DFT results

Compound & Symmetry & Case & Functional & Remark & Result & experiment \\
\hline
trigonal PtLaAsO$_6$ & #149 & - & hybrid DFT (HSE06) & - & calculated minimum direct energy gap 4.330 eV & - \\
orthorhombic RuGe$_2$ & #58 & in the PtGe$_2$ lattice & r²SCAN+rVV10 & doubtful: the gap is so narrow that the bands may be crossed or inverted & calculated minimum direct energy gap 0.570 eV & - \\
trigonal Zn$_6$SeTe$_5$ & #156 & - & hybrid DFT (HSE06) & - & calculated minimum direct energy gap 1.620 eV; reciprocal of the direction-averaged inverse hole effective mass 0.294 m_e & - \\
tetragonal ScBa$_2$O$_3$F & #129 & under uniaxial strain of -2.4% in the [001] direction & SG4 & - & calculated minimum direct energy gap 3.875 eV & - \\
cubic LiCsSeO$_4$ & #216 & - & hybrid DFT (HSE06) & - & calculated minimum direct energy gap 6.142 eV & - \\
Ca₂ScTaO₆ & I4/m & - & hybrid DFT (HSE06) & - & calculated minimum direct energy gap 5.265 eV & - \\
orthorhombic B$_3$P$_2$Sb & #44 & under uniaxial strain of +1.2% in the [100] direction & hybrid DFT (HSE06) & - & calculated minimum direct energy gap 1.501 eV & - \\
monoclinic ZnIn$_2$SiN$_4$ & #6 & - & DFT (LDA) & - & calculated minimum direct energy gap 0.527 eV & - \\
monoclinic ordered In$_{0.25}$Al$_{0.75}$P$_{0.75}$As$_{0.25}$ & #6 & in the GaAl$_3$P$_3$As lattice & hybrid DFT (HSE06) & - & calculated minimum direct energy gap 2.310 eV & - \\
rhombohedral HgPb$_4$S$_5$ & #166 & - & hybrid DFT (HSE06) & - & calculated minimum direct energy gap 1.006 eV & - \\
cubic RuTaAs & #216 & - & DFT-PBEsol & - & calculated minimum direct energy gap 0.999 eV & - \\
orthorhombic TaYO$_4$ & #30 & in the ScTaO$_4$ lattice & DFT-PBEsol & - & calculated minimum direct energy gap 3.583 eV & unstrained TaYO4 (C2/c): band gap = 5.0 eV (transmittance) \\
wurtzite-derived Mg$_2$PN$_3$ & - & +1% equibiaxial strain in (100) & TM & - & calculated minimum direct energy gap 4.373 eV & - \\
hexagonal Ta$_2$Pb$_4$O$_9$ & #176 & - & hybrid DFT (HSE06) & - & calculated minimum direct energy gap 3.860 eV & - \\
tetragonal Ga$_2$ZnSiN$_4$ & #121 & - & DD-r²SCANH+SOC & - & calculated minimum direct energy gap 4.529 eV & - \\
rhombohedral LaYO$_3$ & #155 & - & hybrid DFT (HSE06) & - & calculated minimum direct energy gap 5.725 eV & - \\